Calculated properties

Compound  Space group  System  Method  Remark  Result  lab value
CdSnO2  Pmm2  at 16 GPa  HISS  -  calculated E_gap 0.00 eV  -
zircon ScVO4  -  -  DFT-r2SCAN  -  absorption edge at α = 10 μm⁻¹ 3.871 eV; reflectivity R(λ = 589 nm) 16.91 %; real part of the complex refractive index at 589 nm 2.397; imaginary part of the refractive index at 589 nm 0.000; real part of the complex refractive index at 193 nm 2.473; imaginary part of the refractive index at 193 nm 1.349  -
cubic K3AlF6  -  started as Immm  PET-MAD-S 1.6+D3(BJ) (machine-learned potential)  -  atomic volume 15.3 Å³ per atom  -
Pb2Sb2S3Po2  P-3m1, no. 164  -  optB88-vdW  -  formation enthalpy -0.41 eV/atom  -
Al2SeS  P-3m1, no. 164  -  r2SCAN+D3(BJ)  without LO-TO splitting  highest optical phonon frequency at Γ 483 cm⁻¹  -
PbCd2S3  P3m1, no. 156  -  N12  -  atomic volume 27.7 Å³ per atom  -
ZrHfO4  R-3m, no. 166  -  MACE-MPA-0 (machine-learned potential)  -  atomic volume 11.2 Å³ per atom  -
GaCu2Ag  P4/mmm, no. 123  -  DFT-HSE06  -  average DOS within approximately ±0.2 eV of the Fermi level 0.227 states/eV per atom; average Fermi velocity 13.35 10⁵ m/s; elastic stiffness c11 151.7 GPa; elastic stiffness c12 65.50 GPa; elastic stiffness c13 110.0 GPa; elastic stiffness c33 110.9 GPa  -
IrAu7  Fm-3m  -  DFT-r2SCAN  -  bulk modulus B 175 GPa  -
HfV2WO10  P4, no. 75  at 10 GPa  DFT-PBEsol  doubtful  hole effective mass (harmonic mean over directions) 0.565 m0  -
Y2Cr2B3  C2/m, no. 12  on the lattice of Y2Cr2C3  HSEsol  -  calculated E_gap 0.00 eV  -
In2Ga3AlAs6  C222, no. 21  +3% biaxial strain in the (001) plane, other dimensions held  DFT-HSE06  doubtful: two programs disagree under PBEsol  elastic strain energy 19.05 meV/atom  -
TiPd3Si5  Imm2, no. 44  -  DFT-r2SCAN  -  formation enthalpy -0.28 eV/atom  -
delafossite YCuO2  R-3m, no. 166  -1.2% biaxial strain in the (10-10) plane  DFT-HSE06  -  calculated minimum vertical band gap 4.030 eV; elastic strain energy 4.073 meV/atom; average in-plane normal stress (+ tensile, − compressive) -3.325 GPa  -
moissanite-6H (SiC)  -  -  DFT-HSE06  -  bulk modulus B 233 GPa  bulk modulus 226 GPa (6H polytype, single crystal, 300 K, single-crystal XRD in diamond anvil cell)
Pd3InSn2  P-6m2  at 2 GPa  DFT-r2SCAN  -  relative volume change -1.681 %  -
alpha-AgGaO2  R-3m  +0.8% uniaxial strain along [0001]  DFT (LDA)  -  atomic volume 11.6 Å³ per atom  unstrained AgGaO2 (Pna21): volume 13.59 Å³/atom (293 K, diffraction)
Ca2MnI6  R-3, no. 148  -  SCAN  -  total magnetic moment per atom 0.56 Bohr magnetons per atom  -
Fr2KGaCl6  Fm-3m, no. 225  -  DFT-HSE06  -  crystal density 3.988 g/cc; average nearest-neighbor distance 2.742 Å; lattice parameter along the a axis 10.85 Å; mean bond length between the Ga site and its 6 nearest neighbours 2.381 Å  -
MgCd3O4  Pmmm, no. 47  -1.5% biaxial strain in the (001) plane  AM05  -  average DOS within approximately ±0.2 eV of the Fermi level 0.068 states/eV per atom; elastic strain energy 4.468 meV/atom; average in-plane normal stress (+ tensile, − compressive) -3.879 GPa  -
CaInAlF6  P312  -  MS2  doubtful: it includes the strain energy of another functional's geometry  formation enthalpy -3.20 eV/atom  -
AlGa2  I4/mmm  -  DFT (LDA)  doubtful: it includes the strain energy of another functional's geometry  formation enthalpy 0.04 eV/atom  -
Hg3SnSeTe3  R3m  -  DFT-HSE06  doubtful: it includes the strain energy of another functional's geometry  formation enthalpy -0.15 eV/atom  -
MnAl2Ge  Cmcm, no. 63  -3% biaxial strain in the (010) plane  PET-OMat-S (machine-learned potential)  -  atomic volume 14.3 Å³ per atom  -